Computed values

Cd3STe2 (I-4m2, tetragonal)
functional: PBEsol
formation enthalpy: -0.43 eV/atom

AgLi (I41/amd, tetragonal)
functional: PET-OMAD-S (machine-learned potential)
B_0: 51 GPa

Al4P3N (R3m, rhombohedral)
functional: PBEsol
Debye temperature from elastic constants: 535.9 K

Ca4Te3Se (Pm-3m, cubic)
functional: PBEsol
reciprocal of the direction-averaged inverse hole effective mass: 0.309 m_e
shear modulus (VRH average): 27.25 GPa
aggregate Young's modulus Y (VRH): 67.42 GPa
highest zone-center phonon frequency of the computed cell: 191.8 1/cm
ΔE_mix vs. Fm-3m CaSe and Fm-3m CaTe: 31.85 meV atom⁻¹
polycrystalline Poisson's ratio ν (Hill average): 0.237

antifluorite Na2S (Fm-3m)
functional: vdW-DF
theoretical band gap E_g: 2.58 eV

RuMo (R-3m)
functional: PBEsol
DOS within ~0.2 eV of E_F: 0.995 states/eV per atom
avg. Fermi velocity v_F: 5.703 10⁵ m/s
direction-averaged ω_p: 8.741 eV
intraband plasma energy for polarisation parallel to the basal plane: 9.269 eV
ω_p ∥ c: 7.574 eV
orientationally averaged ρλ figure of merit: 4.668 10⁻¹⁶ Ω m²

In2AlP2As (I-4m2, tetragonal)
functional: HSE06
theoretical band gap E_g: 1.74 eV

ScInN2 (P-4m2), +1% biaxial strain in the (001) plane
functional: PBEsol on HSE06 bands with spin–orbit coupling
directionally averaged electron mobility at 300 K: 625.4 cm²/Vs
mean mobility of electrons parallel to the strained plane at T = 300 K: 685.2 cm²/Vs
μ_e,⊥(300 K) along the strain-plane normal: 505.8 cm²/Vs
isotropically averaged hole mobility (T = 300 K): 41.32 cm²/Vs
average hole drift mobility in the plane of strain at 300 K: 38.86 cm²/Vs
mobility of holes along the normal to the strained plane at T = 300 K: 46.23 cm²/Vs

SbGa2AlN4 (P-4m2)
functional: PBEsol
cell volume per atom: 12.6 A^3/atom

calcite CaCO3 (R-3c)
functional: MS2
reciprocal of the direction-averaged inverse hole effective mass: 2.743 m_e

TiNbAlC (P-6m2)
functional: r2SCAN
cell volume per atom: 14.1 A^3/atom

wurtzite AlN (P63mc), -0.5% biaxial strain in the (10-10) plane
functional: PBE+D4
cell volume per atom: 10.3 A^3/atom
measured: unstrained AlN (P63mc): volume 10.43 Å³/atom (diffraction)

D022 TiAl3, under 1.5 GPa
functional: LDA
cell volume per atom: 14.8 A^3/atom

C15 YAl2
functional: PET-OMAD-S (machine-learned potential)
remark: without LO-TO splitting
highest optical phonon frequency at Γ: 384 1/cm

BN (P-6m2, hexagonal)
functional: PBEsol
DOS within ~0.2 eV of E_F: 0.212 states/eV per atom
avg. Fermi velocity v_F: 8.854 10⁵ m/s
total energy per atom referenced to the zinc-blende (B3) structure: 2475 meV atom⁻¹

LuAsO4 (I41/amd, tetragonal), at the lattice parameters of LuVO4
functional: PBE0
theoretical E_g (direct): 6.429 eV

face-centered cubic Ag
functional: PBE
DOS within ~0.4 eV of E_F: 0.287 states/eV per atom

LuBi2O4I (P4/mmm, tetragonal)
functional: HSE06@PBE
theoretical E_g (direct): 2.935 eV

SrMg2Sb2 (P-3m1, trigonal)
functional: PBEsol
reciprocal of the direction-averaged inverse hole effective mass: 0.235 m_e
shear modulus (VRH average): 26.98 GPa
aggregate Young's modulus Y (VRH): 66.32 GPa
elastic tensor component C11: 79.58 GPa
elastic tensor component C12: 26.03 GPa

ZrVWC2 (R3m, rhombohedral)
functional: PBEsol
B_0: 243 GPa

TaWN (P3m1, trigonal)
functional: PBEsol
cell volume per atom: 12.6 A^3/atom

MgAl2O4 spinel (Fd-3m, cubic), uniaxial strain ε = -1% along [001]
functional: LAK
effective mass of electrons: 0.39 m_e

TiRu2Ga (P4/mmm)
functional: PBE
cell volume per atom: 14.2 A^3/atom

CaPbS2 (P4/mmm, tetragonal)
functional: PBE
B_0: 55 GPa

GaAlP2 (P3m1, trigonal), uniaxial strain ε = +1% along [0001]
functional: PBEsol on HSE06 bands with spin–orbit coupling
directionally averaged electron mobility at 300 K: 408.6 cm²/Vs
longitudinal electron mobility (parallel to stress, 300 K): 456.1 cm²/Vs
mean transverse electron mobility (⊥ to the loading axis, 300 K): 384.9 cm²/Vs
isotropically averaged hole mobility (T = 300 K): 169.6 cm²/Vs
longitudinal hole mobility μ_h (along the stress, T = 300 K): 112.7 cm²/Vs
μ_p (⊥ stress, avg., 300 K): 198.1 cm²/Vs

SiGe (P-3m1, trigonal), under biaxial strain of +3% in the (0001) plane, other dimensions fixed
functional: GFN1-xTB (tight binding)
strain-induced change in total energy: 21.89 meV atom⁻¹
average in-plane stress (tensile positive): 4.599 GPa

Mg3NF3 (Pm-3m, cubic), +1.2% isotropic strain within the (111) plane
functional: PET-OMAD-S (machine-learned potential)
strain-induced change in total energy: 2.386 meV atom⁻¹
average in-plane stress (tensile positive): 2.935 GPa

YGaN2 (P-4m2, tetragonal), under biaxial strain of +1.5% in the (110) plane, other dimensions fixed
functional: PBEsol
mean nearest-neighbour distance: 2.087 Å
minimum first-shell distance around Ga: 2.039 Å
longest Ga–X distance (X = first-shell neighbor): 2.039 Å

RuCu (P-6m2, hexagonal), at the lattice parameters of RuIr
functional: PBEsol
DOS within ~0.2 eV of E_F: 1.399 states/eV per atom
avg. Fermi velocity v_F: 3.329 10⁵ m/s

CuAu-ordered AlGaAs2 (P-4m2, tetragonal)
functional: PBEsol
crystal density: 4.486 g/cc
mean nearest-neighbour distance: 2.456 Å
average distance d_avg from Ga to the 4 nearest atoms: 2.456 Å
average distance d_avg from Al to the 4 nearest atoms: 2.456 Å

Co3NiAl4 (Im-3m)
functional: r2SCAN
total magnetic moment per atom: 0.21 Bohr magnetons per atom

PtGe (P63/mmc)
functional: LDA
cell volume per atom: 16.8 A^3/atom
measured: PtGe (Pnma): volume 16.14 Å³/atom (diffraction)